Task: estimate the CHGNet 0.3.0 (machine-learned potential) result for Ti2Rh3Co3 (P-4m2) (+1.5% biaxial strain in the (001) plane).
Answer: V/N 13.2 Å^3/atom

Task: estimate the LDA result for Sc4YN5 (R-3m).
Answer: V/N 11.5 Å^3/atom

Task: estimate the PET-MAD-S 1.6 (machine-learned potential) result for monoclinic GeSi₇ (#6) (uniaxially strained by +2.4% along [001]).
Answer: V/N 20.8 Å^3/atom

Q: What does PET-OMAD-S (machine-learned potential) give for monoclinic Ag₂Cu₃InSn₂ (#6) (-2% equibiaxial strain in (100))?
A: The V/N is 17.3 Å^3/atom.

Q: What does GGA-PBEsol give for cubic Cu (#225) (+0.8% equibiaxial strain in (001))?
A: The V/N is 11.4 Å^3/atom.
Experiment gives unstrained Cu (Fm-3m) a volume of 11.81 Å³/atom (diffraction).

Task: estimate the GGA-PBEsol result for orthorhombic Ca₆As₂Cl₃Br₃ (#47).
Answer: V/N 27.6 Å^3/atom

Q: What does r²SCAN give for BaSrHfSnO6 (F-43m)?
A: The V/N is 14.0 Å^3/atom.

Q: What does SevenNet-0 (machine-learned potential) give for LiTiO2 (R3m)?
A: The V/N is 9.6 Å^3/atom.